MS-PBEl run on Mn2C (Pnnm), +1.6% uniaxial strain along [010] (remark: doubtful) finished: E_strain = 1.486 meV/atom, σ_uniaxial (tensile > 0) = 3.585 GPa
PET-OMAD-S (machine-learned potential) run on VMo2NbS8 (No. 10) finished: min. optical phonon freq. at Γ (imag. as negative) = 115.1 cm^-1
hybrid DFT (HSE06) run on LaNiBi (No. 194) (remark: doubtful: it includes the strain energy of another functional's geometry) finished: ΔH_f = -0.81 eV per atom
DFT-PBEsol run on Pd5Bi (No. 67) finished: density of electronic states g(E) within roughly 0.4 eV on either side of the Fermi level = 0.795 states/eV per atom
PBEsol+D3(BJ) run on zinc blende beryllium sulphide, -1% biaxial strain parallel to (001) finished: directional harmonic mean hole mass ⟨1/m_h*⟩⁻¹ = 0.458 m_0, E_strain = 1.738 meV/atom, average in-plane stress (σ_xx + σ_yy)/2 (tensile > 0) = -1.814 GPa
DFT-PBEsol run on KNaTa2O6 (No. 38), at 7.5 gigapascals finished: distance from O to its farthest first-shell neighbor = 1.978 angstrom, relative volume change = -3.333 %
DFT-PBEsol run on NpNi2 (R-3m) finished: ΔH_f = -0.06 eV per atom
rVV10 run on C4H3N3 (No. 7), at 3 gigapascals finished: volume per atom = 9.0 A^3/atom [expt.: C4H3N3 (Pc) at ambient pressure: volume 10.74 Å³/atom (158 K, diffraction)]
r²SCAN+SOC run on TaZrInAl (No. 99) finished: calculated bandgap = 0.00 eV
MS2 run on ZrMo2SiC4 (No. 156) finished: calculated bandgap = 0.00 eV
DFT-PBEsol run on BiNi2GaO6 (No. 146), -1.2% biaxial strain parallel to (11-20) finished: magnetic moment per atom = 0.19 μB/atom
PET-MAD-S 1.6 (machine-learned potential) run on CsRb3P2I10 (No. 25) (remark: without LO-TO splitting) finished: highest optical phonon frequency at Γ = 328 cm^-1